MgYAuGa (F-43m), +1% uniaxial strain along [110] by MACE-MPA-0 (machine-learned potential) (remark: without LO-TO splitting) → highest zone-center phonon frequency 191 cm⁻¹
Cu3PSe4 (I-42m, #121) by optPBE-vdW → volume 21.6 Å³ per atom [expt.: Cu3PSe4 (Pmn21): volume 20.45 Å³/atom (diffraction)]
ZrTl2F6 (P-3m1, #164), biaxial ε∥ = +2%, (0001) plane by GGA-PBEsol → energy relative to the unstrained cell 1.906 meV/atom, mean in-plane stress, positive in tension 0.866 GPa
wurtzite BeS, biaxial ε∥ = -1%, (0001) plane by r2SCAN meta-GGA → theoretical band gap 3.98 eV [expt.: unstrained BeS (F-43m): band gap 5.5 eV]
GaAgTe2 (I-42d, #122), -0.75% strain applied along the [110] axis by r2SCAN meta-GGA → lowest optical phonon at the zone centre (negative if imaginary) 30.21 cm⁻¹
CuPtYLa (Amm2, #38) by r2SCAN meta-GGA → formation energy -0.76 eV per atom
InScN2 (Pmmn, #59), under an applied pressure of 4 GPa by GGA-PBEsol → lowest optical phonon at the zone centre (negative if imaginary) 117.7 cm⁻¹, mean lattice thermal conductivity at 300 K 13.91 W/(m K), mean lattice thermal conductivity at 300 K with a single isotope of each element 13.92 W/(m K)
KTlPb2Br6 (R3) by r2SCAN+rVV10 → formation energy -1.38 eV per atom
PtTi2 (I4/mmm, #139) by GGA-PBEsol → lowest optical phonon at the zone centre (negative if imaginary) 147.2 cm⁻¹, resistivity from phonons at 300 K (in the basal plane) 17.83 μΩ cm, resistivity from phonons at 300 K (along c) 26.19 μΩ cm, electron-phonon coupling constant λ 0.428, electrons' mean free path at 300 K 5.627 nm
In2ZnLa3 (P4/mmm, #123) by GGA-PBEsol → bulk modulus 52 GPa
AuFeF6 (R-3, #148) by GGA-PBEsol → largest spin moment on one atom 3.477 μB
Al2RuHf (F-43m, #216), cell parameters taken from TiRuAl2 by HSE06 hybrid DFT → theoretical band gap 0.68 eV